{"compound": "monoclinic AuInNI", "space_group": "C2, #5", "method": "PBE", "a-axis lattice constant [angstrom]": 7.777, "b-axis lattice constant [angstrom]": 13.37, "lattice parameter c [angstrom]": 5.783, "crystal density [g/cm³]": 7.473, "mean NN distance [angstrom]": 2.328, "average distance d_avg from Au to the 2 nearest atoms [angstrom]": 2.098}
{"compound": "orthorhombic TiNiGe", "space_group": "Pnma, #62", "method": "PBEsol", "a-axis lattice constant [angstrom]": 6.179, "b-axis lattice constant [angstrom]": 3.701, "lattice parameter c [angstrom]": 7.074, "lab value": "a = 6.244, b = 3.747, c = 7.147 Å (powder, experimental cell quoted from ICSD 53862, on the paper's own axes)"}
{"compound": "paraelectric antimony sulfoiodide", "method": "r2SCAN+D3(BJ)", "a-axis lattice constant [angstrom]": 8.643, "b-axis lattice constant [angstrom]": 4.080, "lattice parameter c [angstrom]": 10.25, "lab value": "a = 8.49, b = 4.16, c = 10.1 Å (diffraction, on the paper's own axes)"}
{"compound": "InGaAl2SbAs3", "space_group": "Pm", "system": "Te substituting for Sb, 1 in 4", "method": "PBEsol", "a-axis lattice constant [angstrom]": 7.221, "b-axis lattice constant [angstrom]": 4.161, "lattice parameter c [angstrom]": 7.257, "avg. dopant–NN distance (4 neighbors) [angstrom]": 2.740, "atomic volume change ΔΩ/Ω0 [%]": 0.484}
{"compound": "tetragonal V2CN", "space_group": "P4/mmm, #123", "system": "Ta on the vanadium site (Ta_{V}) (next to 4 C and 2 N), site fraction 1/16", "method": "r2SCAN", "a-axis lattice constant [angstrom]": 2.936, "lattice parameter c [angstrom]": 4.155, "avg. dopant–NN distance (6 neighbors) [angstrom]": 2.120, "atomic volume change ΔΩ/Ω0 [%]": 2.034}
{"compound": "β-silicon nitride", "system": "O on the N site (O_{N}) (site 2 of 2), doped with 6.25% oxygen", "method": "PBEsol", "a-axis lattice constant [angstrom]": 7.602, "lattice parameter c [angstrom]": 2.974, "avg. dopant–NN distance (3 neighbors) [angstrom]": 1.809, "atomic volume change ΔΩ/Ω0 [%]": 0.683}
{"compound": "Ga4Al2N3P3", "space_group": "P3m1", "system": "S substituting for P (site 1 of 3), 1 in 9", "method": "PBE", "a-axis lattice constant [angstrom]": 3.521, "lattice parameter c [angstrom]": 17.61, "avg. dopant–NN distance (4 neighbors) [angstrom]": 2.381, "atomic volume change ΔΩ/Ω0 [%]": 0.679}
{"compound": "monoclinic Hf2Ta2NbC5", "space_group": "Cm, #8", "system": "Zr on the Ta site (Zr_{Ta}) (site 2 of 2), site fraction 1/6", "method": "r2SCAN", "a-axis lattice constant [angstrom]": 5.573, "b-axis lattice constant [angstrom]": 3.218, "lattice parameter c [angstrom]": 13.26, "avg. dopant–NN distance (6 neighbors) [angstrom]": 2.300, "atomic volume change ΔΩ/Ω0 [%]": 1.051}